Calculated properties

Calculations on KHfO3 (space group C2/c) with rMS-RPBEl (remark: doubtful: it includes the strain energy of another functional's geometry) yield a ΔH_f of -2.43 eV per atom.
Calculations on Zn12Sb5As3O24 (space group P1) with optB86b-vdW (remark: doubtful: it includes the strain energy of another functional's geometry) yield a ΔH_f of -1.49 eV per atom.
With HSE12s, we obtain for a Hf_In center in InTi2N MAX phase (with 25% hafnium) a DOS near E_F (about ±0.4 eV) of 0.470 states/eV per atom.
Calculations on a (001)-oriented surface of ZrTiGe (zirconium titanium germanide) (space group I4/mmm) (7.4 Å thick film) with r2SCAN meta-GGA yield a workfunction of 3.18 eV.
Measurements on GeS (Pnma) find an electron affinity of 4.11 eV (photoemission ionisation energy minus band gap). With DFT-LDA, we obtain for a 2D sheet of GeS (germanium monosulfide) (space group P63mc) (2L) (remark: doubtful) an EA of 4.90 eV.
With HSE06 hybrid DFT, we obtain for the Y-Al compound YAl (space group Cmcm) a calculated electronic band gap of 0.00 eV.
Calculations on the Hf-Ru-Al compound Hf3Ru4Al (space group Pmmm) with HSE06 hybrid DFT yield a Debye temperature from elastic constants of 396.3 K.
With DFT (PBEsol), we obtain for Y2ScAg3S6 (yttrium scandium silver sulfide) (space group P31m) a harmonic mean of the directional hole effective masses of 0.548 m_e, a G_H of 19.75 GPa, an E_VRH of 54.44 GPa, a maximum phonon frequency at Γ (simulation cell) of 331.9 cm^-1, a ΔH_mix relative to YAgS2 (P3m1) and ScAgS2 (P3m1) of 6.119 meV per atom and a Poisson's ratio (Voigt–Reuss–Hill average) of 0.378.
With DFT (PBEsol), we obtain for a neutral O_i center in LaSc2O4 (lanthanum scandium oxide) (space group Fd-3m) (56 atoms per supercell, pure elements as reference) (remark: doubtful: this method may have relaxed the cell to another structure than the given one) a defect formation energy of -5.34 eV.
With HSE06 hybrid DFT, we obtain for a Se_S center in MgSc3S (magnesium scandium sulfide) (space group Pm-3m) (with 25% selenium) a DOS near E_F (about ±0.4 eV) of 0.567 states/eV per atom.
Calculations on a P_N center (site 3 of 8) in Ta2WMo5N8 (tantalum tungsten molybdenum nitride) (space group P3m1) (with 12.5% phosphorus) with optB88-vdW yield a DOS near E_F (about ±0.4 eV) of 0.418 states/eV per atom.
Calculations on Cs2TeCl4Br2 (space group I4/mmm) with DFT (PBEsol) yield a CBM effective mass of 0.52 m_e.